Task: estimate the GGA-PBEsol result for BaCaAuP (#216).
Answer: enthalpy of formation -0.83 eV per atom

Q: What does r²SCAN give for InAlBSb3 (#8)?
A: The enthalpy of formation is 0.07 eV per atom.

Q: What does HSE give for La2NiZn (Fm-3m) (remark: doubtful: it includes the strain energy of another functional's geometry)?
A: The enthalpy of formation is -0.22 eV per atom.

Q: What does HSE give for MoTi5C4Si2 (P3m1) (remark: doubtful: it includes the strain energy of another functional's geometry)?
A: The enthalpy of formation is -0.87 eV per atom.

Task: estimate the PBEsol+D3(BJ) result for CsO2F2 (#12) (remark: doubtful: it includes the strain energy of another functional's geometry).
Answer: enthalpy of formation -1.12 eV per atom

Task: estimate the GGA-PBEsol result for AgMn2GaTe4 (I-42m).
Answer: enthalpy of formation -0.09 eV per atom

Task: estimate the PET-OMat-S (machine-learned potential) result for Fe6Co4MnNi (#12).
Answer: enthalpy of formation 0.01 eV per atom

Task: estimate the AM05 result for CaPt2B2C (#139) (remark: doubtful: it includes the strain energy of another functional's geometry).
Answer: enthalpy of formation -0.51 eV per atom

Q: What does GGA-PBEsol give for Mo2RuNi (#25)?
A: The enthalpy of formation is 0.02 eV per atom.

Q: What does r²SCAN give for AgCuGa (#9)?
A: The enthalpy of formation is 0.03 eV per atom.

Task: estimate the DFT-LDA result for Rh3Pt (#139).
Answer: enthalpy of formation -0.02 eV per atom

Q: What does rVV10 give for V2HfWS8 (#25)?
A: The enthalpy of formation is -1.03 eV per atom.

Q: What does MACE-MPA-0 (machine-learned potential) give for TiVN (#156)?
A: The enthalpy of formation is -1.11 eV per atom.

Q: What does GGA-PBEsol give for AuCuInGaTe3Se (#1)?
A: The enthalpy of formation is -0.23 eV per atom.

Q: What does r²SCAN give for MgHgGe2As4 (#82)?
A: The enthalpy of formation is -0.19 eV per atom.

Q: What does MACE-MPA-0 (machine-learned potential) give for Mg3Cu3S4Te2 (#156)?
A: The enthalpy of formation is -0.51 eV per atom.

Q: What does GGA-PBEsol give for BaRh2Si (#166)?
A: The enthalpy of formation is -0.58 eV per atom.

Task: estimate the GGA-PBEsol result for La3Y3Zn3AlIn2 (#44).
Answer: enthalpy of formation -0.39 eV per atom

Task: estimate the r²SCAN+D3(BJ) result for KAlSbH (#160) (remark: doubtful: it includes the strain energy of another functional's geometry).
Answer: enthalpy of formation -0.45 eV per atom

Q: What does PET-OMat-S (machine-learned potential) give for In2Ga2PSbN2 (#6)?
A: The enthalpy of formation is 0.03 eV per atom.

When NaBr (Fm-3m) is measured, the formation enthalpy is -361 kJ/mol, or -1.871 eV/atom (compiled standard enthalpy).
Q: What does HSE give for NaBr (P42/mnm)?
A: The enthalpy of formation is -1.68 eV per atom.

Q: What does r²SCAN+rVV10 give for TiMnCoSn (#216)?
A: The enthalpy of formation is -0.20 eV per atom.

Q: What does PET-OMAD-S+D3(BJ) (machine-learned potential) give for TiSi2C3 (#156)?
A: The enthalpy of formation is -0.17 eV per atom.

Q: What does WC give for Pd2CuAl4 (#123) (remark: doubtful: it includes the strain energy of another functional's geometry)?
A: The enthalpy of formation is -0.57 eV per atom.